[MS-PBEl] Al₂Ag₂S₃Te (#5), +0.8% uniaxial strain along [001]: mean electron mass = 0.22 m_e
[mBEEF] TaNbBi2P2 (Pm): density of states within about 0.4 eV of the Fermi level = 0.461 states/eV per atom
[LDA] rock-salt SnTe (#225), +1% uniaxial strain along [111]: volume = 31.0 Å³/atom; vs measured: unstrained SnTe (Fm-3m): volume = 31.11 Å³/atom (diffraction)
[HSE] HfTaTi2O8 (C2/m), +4.5% biaxial strain in the (001) plane, other dimensions held: largest spin moment on one atom = 0.484 μB
[GGA-PBEsol] CoRu₂W (#166), on the lattice of WMo2Co: net moment = 0.52 μB/atom
[TASK] BiInTlH (#156): calculated band gap = 0.80 eV
[LDA (VWN)] Ag₃LaO₄ (#223): density of states within about 0.4 eV of the Fermi level = 0.342 states/eV per atom
[r²SCAN] TlPdY (#189): lattice constant a = 7.735 Å, lattice constant c = 3.862 Å, density = 9.950 g/cm³, mean distance to the nearest neighbour = 2.905 Å; vs measured: a = 7.748, c = 3.751 Å (diffraction)